We ran G₀W₀@r²SCAN, with spin-orbit coupling where it matters, averaged at 300 K, over all directions on ScInTe₃ in No. 36 and found that its average effective mass of holes in one-shot GW is 0.497 m0.
When RbCaSb in No. 129 is calculated with Boltzmann equation in r²SCAN, the coherence fraction κ_C/(κ_P + κ_C) at 300 K from r2SCAN BTE calculations is 4.02 %, the κ_L,max/κ_L,min (r2SCAN+vdW, 300 K) is 1.82, the lattice thermal conductivity along the least conductive direction at 300 K (dispersion-corrected r2SCAN) is 0.93 W m-1 K-1, the mode-averaged phonon linewidth normalized by frequency at 300 K in r2SCAN with van der Waals corrections is 2.97 % and the r2SCAN orientation-averaged lattice thermal conductivity κ_lat at T = 300 K (dispersion included for layered and chain crystals) is 1.44 W m-1 K-1.
When GdPt₂Ga₂ in No. 129 is calculated with r2SCAN meta-GGA, the calculated bandgap energy is 0.00 eV.
We ran AMSET without the carriers' screening of phonons (r²SCAN's bands fitted to HSE06's, with spin-orbit coupling) on Zn₂GaO₂N in No. 36 (temperature: 600, bands: hse06, carriers: electrons, doping: 19) and found that its n-type carrier mobility at 600 K computed with AMSET is 71 cm²/(V s), its electron drift mobility along the second-best axis at T = 600 K from AMSET is 71 cm²/(V s), its relative contribution of polar optical phonons to electron scattering in the pure crystal at 600 K is 92 %, its electron POP scattering rate at 600 K (undoped crystal) is 91.5 per ps, its AMSET carrier mobility at an n-type doping level of 10¹⁹ cm⁻³ and T = 600 K is 48 cm²/(V s) and its n-type electrical conductivity from AMSET at a carrier density of 10¹⁹ cm⁻³ and T = 600 K is 76 S/cm.
When HfZr5N5 in C2/m is calculated with r2SCAN meta-GGA, the r2SCAN electron-phonon resistivity at 300 K in the lowest-resistivity direction is 31.01 μΩ cm.
When BaMgF₄ (barium magnesium fluoride) in No. 36 is calculated with r²SCAN+rVV10, the static dielectric constant ε_0 is 10.0. In experiments on BaMgF4 (Cmc21), the static permittivity is 10 (film).
When Ba₄In₂Te₂Se₅ in No. 127 is calculated with HSE06, with r²SCAN's spin-orbit correction, the calculated bandgap of the photodiode absorber is 2.51 eV.
When inverse perovskite Ba₃PbO in No. 221 is calculated with Meep, on r²SCAN+rVV10, the extinction ratio of the wire grid at 248 nm is 15.7 dB and the wire-grid polarizer transmittance at 248 nm is 40 %.
When SnP2S6 in R3 is calculated with vdW-DF-cx, the net magnetic moment μ is 0.00 Bohr magnetons per atom.
We ran r2SCAN meta-GGA on θ-Al2O3 in C2/m (temperature: 300, grain: 20) and found that its phonon thermal conductivity κ_ph in the direction where it is highest, from the Boltzmann equation with r2SCAN at 300 K is 49.64 W m-1 K-1, its average lattice thermal conductivity κ_L at 300 K without isotope scattering (Boltzmann transport equation, r2SCAN) is 37.92 W m-1 K-1, its four-phonon scattering fraction for heat-carrying modes at 300 K from the Boltzmann transport equation with r2SCAN is 3.3 %, its phonon mean free path at 50% cumulative lattice thermal conductivity at 300 K (BTE, r2SCAN) is 51.7 nm, its aa component of the lattice thermal conductivity tensor at 300 K (BTE with r2SCAN force constants) is 28.26 W m-1 K-1 and its lattice thermal cond. κ_latt ∥ b (T = 300 K, r2SCAN, Boltzmann eq.) is 49.64 W m-1 K-1. As measured, Al2O3 (corundum, R-3c) has a thermal conductivity of 0.3 W/(cm K) (in the basal plane, 298 K).
When cubic zinc nitride is calculated with HSE06 with spin-orbit coupling where it matters, over all directions, the effective mass of electrons is 0.10 m0. Experiment gives Zn3N2 (Ia-3) an electron mass of 0.08 m_e (film).
When Ca2NbO4 in Pbam is calculated with r2SCAN meta-GGA, the V/N is 12.8 Å3/atom.
When Cu3HfTe4 in P-43m is calculated with r²SCAN+rVV10, the V/N is 25.9 Å3/atom.
When GeAsSe in Pnna is calculated with r²SCAN+rVV10, the rigidity modulus is 17 GPa and the modulus of elasticity is 43 GPa.
When BaSbAs in No. 11 is calculated with r2SCAN meta-GGA, the current spin polarisation (positive for majority spin) is 0.00 %, the smallest principal plasma frequency is 0.89 eV, the max. eigenvalue of the ω_p tensor is 4.05 eV, the ρλ product is 40.8 10⁻¹⁶ Ω m², the best-axis ρλ product is 23.9 10⁻¹⁶ Ω m² and the resistivity scaling figure of merit ρ_0 × λ (worst axis) is 205.1 10⁻¹⁶ Ω m².
When chalcopyrite copper aluminum disulfide is calculated with r²SCANh (remark: without LO-TO splitting), the highest phonon wavenumber at q = 0 (without LO–TO splitting) is 447 cm^-1. Measurements on it find a highest zone-centre phonon of 446 cm⁻¹ (single crystal, 300 K, Raman scattering).
When a (011)-oriented AgMgGaTe₃ surface in No. 20 is calculated with r²SCAN+rVV10, the specific surface energy is 0.42 J/m².
We ran r2SCAN meta-GGA on Zr₄AgIn₃ in No. 139 and found that its E_p,mid/E_p,max of the three principal plasma energies is 1, its flat-surface absorptance averaged over the solar spectrum is 45 %, its visible light transmittance of a film 10 nm thick is 31 %, its −ε′/ε″ (633 nm) is 0.00, its reflectivity at 633 nm is 45 % and its difference in reflectivity between polarization directions at a wavelength of 633 nm is 1 points.
When BaLa₂PtO₅ in No. 127 is calculated with r2SCAN meta-GGA, the density is 8.08 g/cm³, the formation energy ΔE_cp relative to the most competing phases is -41 meV per atom and the cohesive energy (E_coh) is 6.21 eV/atom.
When Ca₂HfO₄ in No. 61 is calculated with HSE06, with r²SCAN's spin-orbit correction, the calculated bandgap of the photodiode absorber is 6.06 eV.
When BaGeTeO₆ in No. 188 is calculated with r²SCAN+rVV10, the density is 5.52 g/cm³, the formation energy ΔE_cp relative to the most competing phases is -55 meV per atom and the cohesive energy (E_coh) is 4.90 eV/atom.
We ran r²SCAN, for the best-conducting or the mean polarisation on Nb₅Rh in No. 65 and found that its lowest plasmon excitation energy (polarization-averaged or polarized along the best-conducting direction) is 10.93 eV.
When Ga₂TeS₂ in No. 109 is calculated with Boltzmann equation in r²SCAN, the coherence fraction κ_C/(κ_P + κ_C) at 300 K from r2SCAN BTE calculations is 2.00 %, the κ_L anisotropy (max/min) at 300 K from the r²SCAN phonon BTE is 1.02, the lowest directional κ_L at 300 K (r2SCAN, phonon BTE) is 4.28 W m-1 K-1, the mean ratio of phonon line width to phonon frequency at 300 K (DFT-BTE, r2SCAN) is 1.10 % and the directionally averaged lattice thermal conductivity κ_L at 300 K from the r2SCAN phonon BTE is 4.30 W m-1 K-1.
We ran HSE06 hybrid DFT on PbNb₂O₆ (lead metaniobate) in No. 15 (temperature: 300) and found that its HSE06 BTE lattice thermal conductivity κ_L in the best-conducting direction at 300 K is 3.37 W m-1 K-1, its HSE06-BTE average κ_lat at 300 K with no isotope scattering is 2.70 W m-1 K-1, its relative contribution of four-phonon processes to the scattering of heat-carrying modes at 300 K, from the Boltzmann transport equation with HSE06 is 9.1 %, its phonon mean free path at 50% cumulative lattice thermal conductivity at 300 K (BTE, HSE06) is 10.4 nm, its BTE-calculated a-axis lattice thermal conductivity κ_L at T = 300 K at the HSE06 level is 2.43 W m-1 K-1 and its HSE06 phonon thermal conductivity in the b direction at 300 K from Boltzmann transport theory is 2.51 W m-1 K-1.
We ran r2SCAN meta-GGA on a (061)-oriented ThAl₄Si₂ surface in No. 65 and found that its vacuum work function is 4.06 eV.
We ran HSE06 hybrid DFT on ScNbO₄ (scandium niobate) in No. 65 and found that its calculated E_g (direct) is 3.73 eV. When ScNbO4 (P2/c) is measured, the optical gap is 4.8 eV (from a fit with excitons, not a Tauc plot, at room temperature, by diffuse reflectance, on a powder).
We ran r²SCANh on Cu₂SiTe₃ in No. 9 and found that its net magnetic moment μ is 0.00 Bohr magnetons per atom.
We ran r2SCAN meta-GGA on InCrTeO6 in P-31c (remark: without LO-TO splitting) and found that its highest phonon wavenumber at q = 0 (without LO–TO splitting) is 739 cm^-1.
When CdAlSbTe in No. 160 is calculated with r2SCAN meta-GGA, the calculated E_g (direct) is 1.42 eV.
We ran r2SCAN meta-GGA on Hf₂CuGa₃ in No. 156 and found that its V/N is 16.4 Å3/atom.
When Cu3AsSe4 in Pmn21 is calculated with HSE06 hybrid DFT, the calculated E_g (direct) is 0.15 eV. In the lab, Cu3AsSe4 (I-42m) shows a band gap of 0.88 eV (298 K).
We ran HSE06 hybrid DFT on Zn₂MnPd₂O₈ in No. 12 and found that its calculated bandgap energy is 2.62 eV.